* ZrPCl [P3m1]: r2SCAN+rVV10 (remark: doubtful) electron effective mass 1.28 m_e
* MgHg3Zn4S8 [Pm]: SevenNet-0 (machine-learned potential) polycrystalline shear modulus in the Voigt-Reuss-Hill approximation 20.23 GPa, Young's modulus (Voigt–Reuss–Hill average) 54.16 GPa
* Cs2HfCl3I3 [R3m]: PBEsol0 theoretical minimum vertical band gap 4.193 eV
* WS₂ (tungsten disulfide), ultrathin sheet, strained +1.2% along both in-plane axes: Stillinger-Weber (force field) strain energy 3.710 meV atom⁻¹, average in-plane stress (tensile positive) 1.742 N/m
* MoTaSe₄, ultrathin sheet: GGA-PBEsol work function Φ 4.92 eV
* hexagonal SiO₂ (silica) [P6₂22, no. 180]: SevenNet-0+D3(BJ) (machine-learned potential) average volume per atom 13.8 Å^3/atom [observed: volume = 13.23 Å³/atom (diffraction)]
* AlSb2BiTe5 [P3m1]: GGA-PBE theoretical bandgap 0.00 eV
* orthorhombic TaNbN₂ [Fdd2, no. 43]: GGA-PBE theoretical bandgap 0.00 eV
* γ-silicon nitride [Fd3̄m, no. 227]: GGA-PBEsol energy difference ΔE with respect to the P63/m phase 78.21 meV atom⁻¹
* L21 Ni₂MnGa: GGA-PBEsol formation energy per atom -0.29 eV per atom [observed: formation enthalpy = -119 kJ/mol (give or take 0.04, by high-temperature direct reaction calorimetry)]
* BaPbSn2O6 [P4/mmm], -1% uniaxial strain along [100]: GGA-PBEsol average volume per atom 13.8 Å^3/atom
* rock-salt rubidium chloride [Fm3̄m, no. 225], ε_biax = -3% in the (001) plane: GGA-PBEsol theoretical minimum vertical band gap 5.020 eV [observed: unstrained RbCl (NaCl type, Fm-3m): band gap = 8.2 eV]
* trigonal Co₂ZrSi₆ [P3̄m1, no. 164], ε_biax = +1% in the (112̄0) plane: PET-OMAD-S (machine-learned potential) average volume per atom 14.5 Å^3/atom
* monoclinic PtTi₃GeSi₃ [Pm, no. 6]: PET-OMat-S (machine-learned potential) lowest optical phonon frequency at Γ (imaginary shown as negative) 94.81 cm^-1
* NaLaSn2O6 [Imm2]: SevenNet-0 (machine-learned potential) formation energy per atom -2.14 eV per atom
* Al5GaN6 [P4/mmm]: GGA-PBEsol (remark: doubtful) harmonic mean of the directional hole effective masses 0.593 m_e
* orthorhombic Sr₂ZnBi₂ [Ibam, no. 72]: PET-MAD-S 1.6 (machine-learned potential) formation energy per atom -0.87 eV per atom
* tetragonal TeCl₂ (tellurium dichloride) [P4₂/mnm, no. 136]: MACE-MPA-0 (machine-learned potential) (remark: doubtful: it includes the strain energy of another functional's geometry) formation energy per atom -0.45 eV per atom
* monoclinic Na₄ZrCO₆ [C2, no. 5]: LDA (remark: doubtful) harmonic mean of the directional hole effective masses 3.101 m_e
* orthorhombic AgCuTa₂S₆ [Cmmm, no. 65]: GGA-PBEsol (remark: doubtful: the average over energy may be far from the value at the Fermi level itself, and can even change the other way) density of electronic states g(E) within roughly 0.2 eV on either side of the Fermi level 0.207 states/eV per atom
* orthorhombic WMoN₂ [Pmm2, no. 25]: r²SCAN density of electronic states g(E) within roughly 0.2 eV on either side of the Fermi level 0.526 states/eV per atom, mean Fermi speed 5.545 10⁵ m/s
* orthorhombic Fe₂CoNi₅ [Pmmm, no. 47], ε_biax = -2.4% in the (100) plane, all other strains zero: GGA-PBEsol net spin moment 1.28 μB per atom
* Al2B3As5 [R3m]: HSEsol theoretical bandgap 1.00 eV
* monoclinic AgVW₂O₈ [C2/c, no. 15]: PBE+U a-axis lattice constant 9.795 Å, cell length b 11.77 Å, unit-cell edge length c 5.144 Å, conventional unit cell angle β 91.10 degrees